We ran vdW-DF2 on trigonal Hf$_2$ZrBC$_2$ (P3m1) and found that its mean density of states in a window of roughly ±0.4 eV centred on E$_F$ is 0.257 states/eV per atom.
When a sheet of 4H-SnS2 (P63mc) (3 layers) is calculated with rSCAN, the conduction band minimum below the vacuum level is 5.32 eV. In the lab, SnS2 (P-3m1) shows an electron affinity of 4.24 eV.
We ran RPBE on cubic BAs and found that its cell volume per atom is 14.2 Å³/atom. Experimentally, BAs (F-43m) has a volume of 13.63 Å³/atom (diffraction).
We ran PBEsol on the (111) surface of NiSi2 (Fm-3m) (6.2 Å film) and found that its E$_{surf}$ is 1.25 J m-2.
When monoclinic Al$_8$C$_3$SiGe$_2$ (Cm) is calculated with PBE (remark: doubtful: the cell and its end members may not have kept one structure), the mixing energy relative to Al$_8$C$_3$Si$_3$ and Al$_8$C$_3$Ge$_3$ in the Cm structure is -3.605 meV per atom.
When BaSrTiO4 (I4mm) is calculated with PBEsol (remark: doubtful), the electron effective mass is 0.62 mₑ.
We ran PBEsol on the (010) surface of Zn5S3SeTe (Imm2) (3.9 Å film) and found that its conduction band minimum below the vacuum level is 3.30 eV.
We ran r2SCAN+rVV10 on tetragonal CoSn$_2$ (101) (I4/mcm) (8.2 Å thick film) and found that its mean density of states in a window of roughly ±0.2 eV centred on E$_F$ is 0.628 states/eV per atom.
When a two-dimensional crystal of tetragonal V$_2$CO$_2$ (I$\bar{4}$m2) (thickness of 2 layers) is calculated with LDA, the mean density of states in a window of roughly ±0.2 eV centred on E$_F$ is 0.785 states/eV per atom, the spin polarisation near the Fermi level is 43.64 % and the largest local spin magnetic moment μ$_{spin}$ is 0.455 μB.
We ran LDA on Pb substituting for In (Pb$_{\mathrm{In}}$) in beta-InSe (doped with 6.25% lead) (remark: doubtful: the moment doesn't fit the electron count, so bands are partly filled on this k-mesh) and found that its cell spin magnetic moment is 0.538 μB and its largest local spin magnetic moment μ$_{spin}$ is 0.108 μB.
We ran PBE0@PBE on tetragonal SnF$_2$ (P4$_1$2$_1$2) and found that its calculated largest eigenvalue gap in the neighborhood of the Fermi level is 4.857 eV and its calculated ε(lowest unoccupied) − ε(highest occupied) is 4.857 eV.
We ran PBEsol on trigonal CSiO$_4$ (P321) and found that its electron effective mass is 0.73 mₑ.
When orthorhombic BiSI (010) (Pnma) (4.2 Å thick film) is calculated with r2SCAN, the calculated minimum direct band gap is 2.213 eV. Experiment gives bulk BiSI (Pnma) a smallest direct gap of 1.63 eV (room-temperature photoluminescence peak).
When AlGa2B3P6 (Cm) is calculated with PBE, the average nearest-neighbor distance around Ga (CN = 4) is 2.298 Å and the average nearest-neighbor distance around Al (CN = 4) is 2.293 Å.
We ran PBE on P substituting for C (P$_{\mathrm{C}}$) in tetragonal ordered Si$_{1.5}$Ge$_{0.5}$C (I$\bar{4}$m2) (substitution level 1/10) and found that its mean density of states in a window of roughly ±0.4 eV centred on E$_F$ is 0.198 states/eV per atom.
We ran PBE on φ-AgIn$_2$ and found that its cell volume per atom is 23.4 Å³/atom. Measurements on it find a volume of 22.17 Å³/atom (diffraction).